Simulation summary

Task: estimate the SevenNet-0 (machine-learned potential) result for α-Ga2O3 (R-3c) (-1.2% biaxial strain in the (10-10) plane).
Answer: volume 9.9 Å³ per atom
When unstrained Ga2O3 (C2/m) is measured, the volume is 10.44 Å³/atom (273 K, diffraction).

Q: What does r2SCAN+D3(BJ) give for monoclinic InSe (C2/m)?
A: The volume is 26.9 Å³ per atom.

Q: What does rSCAN give for cubic MgPdPtZr (F-43m)?
A: The volume is 17.3 Å³ per atom.

Q: What does PBEsol give for orthorhombic SnS (Pnma) (remark: doubtful: it relaxed to a cell whose proportions differ from the given one's by over 8%)?
A: The volume is 23.3 Å³ per atom.
Measurements on it find a volume of 24.31 Å³/atom (diffraction).

Task: estimate the PBEsol result for monoclinic YLaLi2Te4 (P2/m).
Answer: volume 28.9 Å³ per atom

Q: What does non-SCC DFTB (tight binding) give for orthorhombic tridymite (SiO2) (C222_1) (-1% (100) biaxial strain)?
A: The volume is 13.6 Å³ per atom.
Experiment gives unstrained SiO2 (C2221) a volume of 15.08 Å³/atom (diffraction).

Q: What does HSE06 give for tetragonal AlAu2Cd (P4/mmm)?
A: The volume is 17.5 Å³ per atom.

Q: What does SevenNet-0 (machine-learned potential) give for Ba2SrCa3Mg6 (C2/m)?
A: The volume is 35.6 Å³ per atom.

Q: What does HSE06 give for orthorhombic Sn4SSe3 (Pmmm)?
A: The volume is 26.4 Å³ per atom.

Q: What does HISS give for monoclinic PdKCsI3Cl (Pm)?
A: The volume is 43.2 Å³ per atom.

Q: What does r2SCAN give for monoclinic Ni5V (C2/m) (under uniaxial strain of +1% in the [001] direction)?
A: The volume is 10.7 Å³ per atom.

Q: What does r2SCAN give for cubic RuCa2 (Fm-3m)?
A: The volume is 26.8 Å³ per atom.